DFT results

double perovskite NaMgLaTeO6, cesium incorporated on the sodium sublattice, 1 in 4; DFT (PBEsol); ΔE_sub 0.82 eV
Mg2ZnHgF4 (space group P2/m); hybrid DFT (HSE06); theoretical band gap Eg 0.00 eV
LaPd2SbP (space group P4/nmm), (100) slab, 6.7 Å film; hybrid DFT (HSE06) (remark: doubtful: it includes the strain energy of another functional's geometry); surface energy σ 0.96 J/m²
CsSrSbBr6 (space group P312), (11-20) slab, 3.8 Å film; hybrid DFT (HSE06) (remark: doubtful: the cells may differ in a second way, such as a distortion that only some of them made, so their differences needn't come from the stated change); theoretical band gap Eg 3.04 eV
RuCo2Ni2Al5 (space group Amm2); DFT (r2SCAN) (remark: doubtful: it includes the strain energy of another functional's geometry); formation enthalpy -0.66 eV atom⁻¹
RaFAt (space group P4/nmm), (100) slab, 9.6 Å film; r2SCAN+rVV10+SOC (remark: doubtful: it includes the strain energy of another functional's geometry); surface energy σ 0.46 J/m²
KMnTe2 (space group I-4m2), (100) slab, 10.7 Å film; PBEsol+DMFT; theoretical band gap Eg 0.00 eV
CaRhCoP2 (space group I-4m2), (100) surface, 7.8 Å film; optPBE-vdW (remark: doubtful: it includes the strain energy of another functional's geometry); surface energy σ 1.22 J/m²
Na3InP2 (space group P2_1/c), tin incorporated on the indium sublattice (site 1 of 2), 1 in 8; hybrid DFT (HSE06); theoretical largest gap near EF 1.139 eV; theoretical electronic gap between occupied and empty levels 0.000 eV [measured: undoped Na3InP2 (P21/c): band gap = 1.37 eV (powder, UV-Vis reflectance)]
ScIr2Ga4 (space group R-3m); DFT (PBEsol); N(E) within ~0.4 eV of EF 0.453 states/eV per atom
cadmium germanium nitride, (010) slab, about 14 Å thick (on the ordered crystal's own axes); vdW-DF3-opt2; E_vac − E_CBM 5.13 eV
AgCu7 (space group Fmmm), gold incorporated on the silver sublattice, 1 in 4; DFT (PBEsol); N(E) within ~0.4 eV of EF 0.298 states/eV per atom